- tetragonal Cs2SeF2Cl4 (space group #139): WC lowest zone-center optical phonon frequency (negative if imaginary) -27.81 1/cm
- trigonal InGa5Bi6 (space group #156), 4 GPa: r2SCAN meta-GGA lattice parameter a 4.430 Å, c-axis length 21.59 Å, D_calc 7.771 g cm⁻³, mean nearest-neighbour (NN) spacing 2.691 Å, shortest Bi nearest-neighbour distance 2.672 Å, longest Bi–X distance (X = first-shell neighbor) 2.833 Å
- monoclinic ZnN6 (space group #14), (001)-plane biaxial strain: +2%: r²SCAN+D3(BJ) calculated minimum direct energy gap 4.226 eV
- tetragonal Ga2Se2Te (space group #109): r²SCAN+SOC cell volume per atom 29.2 Å³/atom; vs observed: volume 28.26 Å³/atom (diffraction)
- tetragonal TaVFe4Ga2 (space group #139): MACE-MPA-0 (machine-learned potential) (remark: without LO-TO splitting) top zone-centre optical mode 264 1/cm
- orthorhombic ScMoN3 (space group #40), in the YMoN3 lattice: HSEsol calculated Eg 1.47 eV
- orthorhombic Au2ZnSiS4 (space group #31): HSE06 hybrid DFT calculated Eg 2.45 eV
- rhombohedral Ga2Al3PAs4 (space group #160): B3LYP cell volume per atom 23.2 Å³/atom
- NiO (space group P42/mmc): PBEsol+DMFT maximum dynamically screened moment of a d shell in the paramagnetic state 1.801 Bohr magnetons, maximum short-time (τ = 0) d-shell moment 1.858 Bohr magnetons
- cubic Cs2CaCdBr6 (space group #225): DFT (PBEsol) cell volume per atom 34.4 Å³/atom
- Al2S2ClBr (space group Cm): AFQMC cohesive energy (E_coh) 4.076 eV atom⁻¹
- YSc2InP (space group P4/mmm): HSE06 hybrid DFT calculated Eg 0.00 eV
- tetragonal Ir4Ga3Ge (space group #123): DFT (PBEsol) D_calc 15.66 g cm⁻³, mean nearest-neighbour (NN) spacing 2.623 Å, lattice parameter a 2.908 Å, c-axis length 13.18 Å, mean Ge-site bond distance (CN = 8) 2.629 Å
- monoclinic AgPbBi (space group #12): MACE-MPA-0 (machine-learned potential) G_VRH 7.98 GPa, VRH Young's modulus 22.52 GPa, Poisson's ratio (Hill) 0.410, polycrystalline longitudinal sound velocity 2.314 km s⁻¹, transverse sound velocity vt of the polycrystalline aggregate 0.903 km s⁻¹, ΘD (elastic) 98.50 K
- wurtzite gallium(III) nitride: r2SCAN meta-GGA (remark: without LO-TO splitting) top zone-centre optical mode 697 1/cm; vs observed: highest zone-centre phonon 692 cm⁻¹ (300 K, inelastic x-ray scattering)
- tetragonal MgZn2S3 (space group #119), shear strain of +1.5% between the [001] and [110] directions: MACE-MPA-0 (machine-learned potential) elastic strain energy 0.533 meV atom⁻¹, τ 0.537 GPa
- cubic MgAg4Sn (space group #216): DFT (PBEsol) (remark: without LO-TO splitting) top zone-centre optical mode 262 1/cm
- tetragonal Nb2MoRu4Rh (space group #123): DFT (PBEsol) lowest zone-center optical phonon frequency (negative if imaginary) 109.8 1/cm, phonon-induced electrical resistivity parallel to the basal plane at 300 K 24.06 μΩ·cm, e-ph resistivity at 300 K (I ∥ c) 29.89 μΩ·cm, EPC constant λ 0.979, electronic MFP λe (T = 300 K) 3.026 nm
- trigonal SeAs2O6F2 (space group #147): RS-DDH calculated Eg 4.83 eV
- trigonal Ti3S3SeTe2 (space group #157): rev-vdW-DF2 cell volume per atom 22.5 Å³/atom
- tetragonal Hf3TiTa4Ge4 (space group #107): r2SCAN meta-GGA D_calc 12.32 g cm⁻³, mean nearest-neighbour (NN) spacing 2.722 Å, lattice parameter a 5.400 Å, c-axis length 14.77 Å, average nearest-neighbor distance around Hf (CN = 5) 2.777 Å, average nearest-neighbor distance around Ti (CN = 5) 2.772 Å
- orthorhombic TiTaRe2 (space group #47): r2SCAN meta-GGA D_calc 16.02 g cm⁻³, mean nearest-neighbour (NN) spacing 2.688 Å, lattice parameter a 3.139 Å, b-axis length 4.363 Å, c-axis length 4.549 Å, mean Re-site bond distance (CN = 8) 2.726 Å
- tetragonal B3N2P (space group #119): HSE06@PBE calculated minimum direct energy gap 2.542 eV
- monoclinic RbCuCl2 (space group #12): DFT (PBEsol) cell volume per atom 39.6 Å³/atom